Calculated properties

GGA-PBEsol predicts that MnPtFe₄ (Cmmm) has a net spin moment of 2.21 μ_B/atom.
HSEsol gives Cr₃NbHf₂N₆ (P3m1) a net spin moment of 0.62 μ_B/atom.
LDA+U gives PbCrF₆ (R3̄m) a net spin moment of 0.25 μ_B/atom.
BLYP predicts that Fe₅Pt₂PdNi₂ (P4/mmm) has a net spin moment of 1.62 μ_B/atom.
r²SCAN predicts that NdGeSi (Cmcm) has a net spin moment of 1.12 μ_B/atom.
r²SCAN gives Mn2SnPb3 (Fmm2) a net spin moment of 1.17 μ_B/atom.
r²SCAN predicts that Mg₂RuFeO₆ (R3) (R3 order with 77% unlike pairs) (remark: doubtful) has a net spin moment of 0.50 μ_B/atom.
r²SCAN predicts that cubic Laves phase HfFe₂ has a net spin moment of 1.24 μ_B/atom. Experimentally, it has a net moment of 1.12 μB/atom (at 4.2 K).
WC predicts that MnCo₇ (Fm3̄m) has a net spin moment of 1.48 μ_B/atom.
GGA-PBEsol predicts that B1 plutonium antimonide (+0.75% biaxial strain in the (001) plane) has a net spin moment of 2.50 μ_B/atom. In experiments on unstrained PuSb (Fm-3m), the net moment is 0.335 μB/atom (by magnetisation measurements).
mBEEF gives Ba₂CuFeO₃S (P4/nmm) (-1.2% biaxial strain in the (100) plane) a net spin moment of 0.62 μ_B/atom.
PBEsol+SOC predicts that MnFeSn₂ (P4/mmm) (remark: not the ground state) has a net spin moment of 0.94 μ_B/atom.
WC predicts that FePt₂Ni (P4/mmm) (-1.5% biaxial strain in the (001) plane) has a net spin moment of 1.19 μ_B/atom.
DFT-LDA predicts that Fe₅Sn₇ (I4mm) has a net spin moment of 0.67 μ_B/atom.
MS2 predicts that CaMn2O5 (Pmmn) (+3% uniaxial strain along [001]) has a net spin moment of 0.00 μ_B/atom.
SOGGA11 gives Co₃Pt₂ (P3̄m1) (-1.5% biaxial strain in the (0001) plane) a net spin moment of 1.08 μ_B/atom.